Compound	Symmetry	System	Functional	Remark	Bulk modulus [GPa]	observed
Mg3In2O6	R3m	-	SevenNet-l3i5 (machine-learned potential)	-	115	-
CoNi3Cu8	P-3m1	-	PET-OMat-S (machine-learned potential)	-	161	-
W4Nb3	I4/mmm	-	PET-OMat-S (machine-learned potential)	-	235	-
SnPbGe2	P-4m2	-	PET-OMAD-S (machine-learned potential)	-	44	-
Hg3ZnSe2Te2	Pmm2	-	GGA-PBEsol	-	48	-
Zr6PtIn	Pm-3	-	GGA-PBEsol	-	123	-
Mn2FeMoO6	R3	-	GGA-PBEsol	doubtful	160	-
TiGaAl2	I4/mmm	-	HSE	-	115	-
Gd3RbNa2S6	C2/m	-	GGA-PBEsol	-	45	-
AgIrZn2	I-4m2	-	GGA-PBEsol	-	167	-
LiZnAs	F-43m	at the lattice parameters of LiZnP	GGA-PBEsol	-	98	-
anatase (TiO2)	-	-	PET-OMAD-S (machine-learned potential)	-	190	bulk modulus = 178 GPa (powder, high-pressure X-ray diffraction)
PSeCl	R3m	-	rev-vdW-DF2	-	33	-
ThOsH6	R-3m	-	HSE	-	111	-
Rh4As4SO3	Cm	-	GGA-PBEsol	-	155	-
MgSb2	I4122	-	HSE12s	-	32	-